Simulation summary

When dhcp La is calculated with DFT (LDA) (remark: doubtful), the average Fermi velocity is 2.490 10⁵ m/s.
When SnTe (Pnma, no. 62) is calculated with DFT-r2SCAN (remark: doubtful: it includes the strain energy of another functional's geometry), the E_f is -0.2 eV/atom. When SnTe (Fm-3m) is measured, the formation enthalpy is -60.6 kJ/mol (give or take 0.043, at 298 K, by mass spectrometry of the vapour).
We ran r2SCAN+D3(BJ) on ordered In0.75Al0.25P (Cm, no. 8) (on the lattice of Ga3AlP4) and found that its calculated energy gap is 1.5 eV. Measurements on In0.75Al0.25P (alloy, P63mc) find a band gap of 2.05 eV (nanostructure, 300 K, cathodoluminescence).
We ran DFT-PBE on Sn8AuPd (C222, no. 21) (remark: doubtful: it includes the strain energy of another functional's geometry) and found that its E_f is -0.1 eV/atom.